First-principles data

| Formula | Symmetry | Case | experimental value | Theory | Remark | Result |
|---|---|---|---|---|---|---|
| Fe3W3Ge2 | Pmmm, No. 47 | - | - | DFT-PBEsol | - | density of states within about 0.4 eV of the Fermi level 0.836 states/eV per atom; spin polarisation near the Fermi level -31.17 %; largest spin moment on one atom 2.187 μB |
| Al4Ga4As3Sb5 | P1, No. 1 | P-for-Sb substitution (P_Sb) (site 5 of 5), 1 of 10 replaced | - | DFT-PBE | - | lattice constant a 4.230 Å; lattice constant b 7.325 Å; lattice constant c 14.54 Å; mean distance from the doped site to its 4 nearest neighbours 2.457 Å; change in volume per atom -2.413 % |
| Sc2YLaO6 | Pmn21, No. 31 | - | - | HSEsol | - | calculated band gap 6.07 eV |
| NbYSi4 | C2, No. 5 | - | - | DFT-PBEsol | - | lattice constant a 3.636 Å; lattice constant b 15.19 Å; lattice constant c 3.644 Å |
| B2 CoHf | Pm-3m, No. 221 | W-for-Hf substitution (W_Hf), 1 of 16 replaced | - | DFT-PBEsol | not the ground state | density of states within about 0.4 eV of the Fermi level 0.985 states/eV per atom; spin polarisation near the Fermi level -7.67 %; largest spin moment on one atom 0.754 μB |
| 1T-SnSe2 | - | 2D slab, 4-layer | - | CHGNet 0.3.0+D3(BJ) (machine-learned potential) | - | cleavage energy 0.41 J/m2 |
| AlMn2Ta | Fm-3m, No. 225 | (110) face, t_film = 6.3 Å | - | DFT-PBEsol | - | surface energy 2.74 J/m2 |
| HfZrCN | R3m | (11-20) surface, 6.5 Å film | - | DFT-PBEsol | - | work function 3.44 eV |
| Si5GeN8 | Cc, No. 9 | Ga-for-Si substitution (Ga_Si) (site 2 of 5), 1 of 10 replaced | - | DFT-r2SCAN | - | lattice constant a 7.857 Å; lattice constant b 13.73 Å; lattice constant c 5.699 Å; mean distance from the doped site to its 4 nearest neighbours 1.876 Å; change in volume per atom 2.367 % |
| Al4AsSb3 | R3m, No. 160 | (11-20) face, t_film = 6.4 Å | - | PBE+D3(BJ) | - | electron affinity 4.86 eV |
| wurtzite SnC | P63mc | (11-20) surface, 7.1 Å film, hydrogen-capped | - | HSE06@PBE | - | electron affinity 1.75 eV |
| PbAu2P2 | Cmcm, No. 63 | - | a = 3.236, b = 11.371, c = 11.218 Å (X-ray diffraction, on the paper's own axes) | DFT-PBE | - | lattice constant a 3.309 Å; lattice constant b 11.54 Å; lattice constant c 11.33 Å |
| AlGa3N3P | Cm, No. 8 | (010) face, t_film = 6.7 Å | - | DFT-PBEsol | - | ionization energy 5.40 eV |
| ZrHfO4 | Pc, No. 7 | (010) face, t_film = 15.7 Å | - | DFT-PBE | - | ionization energy 7.44 eV |
| epsilon-TaN | P-62m, No. 189 | (10-10) face, t_film = 12.0 Å | - | DFT-PBEsol | - | surface energy 3.00 J/m2 |
| SnHfSe4 | P-3m1, No. 164 | Cl-for-Se substitution (Cl_Se) (next to 3 Hf), 1 of 16 replaced | - | PBE+D3(BJ) | doubtful | net spin moment of the cell 0.331 μB; largest spin moment on one atom 0.049 μB |
| Fe4Cr3 | C2/m, No. 12 | (100) face, t_film = 4.1 Å | - | MEAM (force field) | - | surface energy 2.49 J/m2 |
| Li5NaP2 | P3m1, No. 156 | - | - | MACE-MPA-0 (machine-learned potential) | - | volume 16.3 Å³/atom |
| Mg2PBr | P-6m2, No. 187 | - | - | DFT-PBEsol | - | lattice constant a 4.584 Å; lattice constant c 5.329 Å; density 2.731 g/cm³; mean distance to the nearest neighbour 2.647 Å; mean distance from Br to its 5 nearest neighbours 2.654 Å |
| NbW2Mo3 | Cmm2 | (010) surface, 4.5 Å film | - | DFT-r2SCAN | doubtful: it includes the strain energy of another functional's geometry | surface energy 2.96 J/m2 |
| CoRh | R-3m, No. 166 | (10-10) face, t_film = 6.1 Å | - | vdW-DF-C09 | - | net moment 1.20 μB/atom |
| Zr2TiHfO8 | C222, No. 21 | - | - | PBE0 | - | calculated band gap 5.40 eV |
| Na2CeYSe4 | C2/m | (010) surface, 4.2 Å film | - | DFT-PBEsol | - | electron affinity 3.15 eV |
| alpha-GeS | - | 2D slab, 3-layer | - | rev-vdW-DF2 | - | mean distance to the nearest neighbour 2.440 Å; height between the outermost atoms 13.13 Å; mean spacing of the layers 5.252 Å |